DFT results

We ran HSE06 on trigonal Hf2N2S (space group #164) (at 8 gigapascals) and found that its calculated band gap is 1.83 eV.
We ran LDA on monoclinic Zn3Al (space group #12) (+2% (010) biaxial strain) and found that its density of states within about 0.2 eV of the Fermi energy is 0.293 states/eV per atom and its avg. in-plane stress (+ = tension) is 1.748 GPa.
When unstrained RuSi (P213) is measured, the band gap is 0.26 eV (electrical transport). When B20 ruthenium monosilicide (uniaxial [001] strain of +3%) is calculated with PBEsol (remark: doubtful: the gap is so narrow that the bands may be crossed or inverted), the calculated smallest direct gap is 0.292 eV.
When orthorhombic LaScNi2 (space group #38) is calculated with MACE-MPA-0 (machine-learned potential) (remark: without LO-TO splitting), the highest-frequency Γ mode without LO–TO splitting is 174 cm^-1.
When monoclinic MnVCo6Si4 (space group #12) is calculated with SevenNet-0 (machine-learned potential) (remark: doubtful: it relaxed to a cell whose proportions differ from the given one's by over 8%), the lowest Γ-point phonon frequency excluding acoustic modes (imaginary reported as negative) is 39.84 cm^-1.
When cubic titanium orthosilicate (space group #216) (-1.5% (001) biaxial strain) is calculated with WC, the energy relative to the unstrained structure is 2.649 meV atom⁻¹ and the avg. in-plane stress (+ = tension) is -1.286 GPa.
We ran PBEsol on monoclinic CsI2 (space group #12) (-1% (100) biaxial strain) and found that its energy relative to the unstrained structure is 0.464 meV atom⁻¹ and its avg. in-plane stress (+ = tension) is -0.149 GPa.
When rhombohedral Hf2GaN (space group #160) (at 2.5 gigapascals) is calculated with r2SCAN, the cell length a is 3.175 Å, the cell length c is 20.90 Å, the theoretical density is 12.03 g/cm³, the average nearest-neighbor distance is 2.385 Å, the d_min(Hf–first shell) is 2.214 Å and the longest Hf–neighbour distance in the first coordination sphere is 2.249 Å.